DFT results

crystal & space group & system & theory & remark & result & expt. \\
\hline
ScMg6AlB4 & P-6m2 & wavelength: 532, thickness: 10 & DFT-PBEsol & - & plasma energy (minimum over polarisation directions) 3.33 eV; R at 532 nm 80 %; localised surface plasmon Q factor (−ε$_{1}$/ε$_{2}$) for 532 nm light 1.85; CIELAB L* 92; a* value -1; yellowness (b*) 4 & - \\
monoclinic HfInCl$_{4}$F & C2/m, no. 12 & - & r²SCAN+rVV10 with independent particles and G0W0's gap, where absorption reaches 1 per μm & by direct transitions alone, 0.44 eV above the indirect gap & E(α = 1 μm⁻¹) 5.28 eV & - \\
orthorhombic La$_{3}$Si$_{3}$F$_{2}$ & Amm2, no. 38 & - & r²SCAN+rVV10 & the magnetic order is undecided & magnetization M 0.1 μB/atom & - \\
monoclinic HgS$_{2}$C$_{2}$N$_{2}$ & C2/m, no. 12 & - & r²SCAN+rVV10 & without LO-TO splitting & highest phonon wavenumber at q = 0 (without LO–TO splitting) 2133 cm⁻¹ & highest zone-centre phonon = 2112 cm⁻¹ (Raman spectroscopy) \\
hexagonal SiAs & P6$_{3}$/mmc, no. 194 & - & DFT (r2SCAN) & - & electronic dielectric permittivity ε$_{el}$ (r2SCAN meta-GGA) 9.76 & - \\
monoclinic KGeSiH & C2/m, no. 12 & - & hybrid DFT (HSE06) & - & theoretical band gap 1.6 eV & - \\
tetragonal GaNaSe$_{2}$ & I4/mcm, no. 140 & - & HSE06+D3 & - & ΔH$_{f}$ -1.0 eV atom⁻¹ & - \\
trigonal PtPd$_{2}$Li$_{3}$ & P-3m1, no. 164 & - & DFT-PBEsol & - & electrical resistivity at 300 K 4 μΩ-cm & - \\
ZnIn2S4 & P3m1 & - & r²SCAN+rVV10 & or more & m$_{h}$* along the heaviest direction 50 m0 & - \\
hexagonal SiO$_{2}$ & P6/mmm, no. 191 & - & hybrid DFT (HSE06) & - & volume per atom 17 Å³ per atom & SiO2 (P3221): volume = 12.57 Å³/atom (diffraction) \\
rhombohedral FeNiCa$_{2}$O$_{6}$ & R-3, no. 148 & - & r²SCAN+U & - & volume per atom 10 Å³ per atom & - \\
hexagonal TaPbS$_{2}$ & P6$_{3}$/mmc, no. 194 & - & r²SCAN+rVV10 & - & solar absorption efficiency of a flat surface 51 %; localised surface plasmon Q factor (−ε$_{1}$/ε$_{2}$) for 633 nm light 0.00; R at 633 nm 37 %; visible light transmittance of a film 10 nm thick 45 %; absolute reflectance anisotropy between polarizations at 633 nm 17 points; second-largest principal plasma energy ħω_p as a fraction of the largest 1 & - \\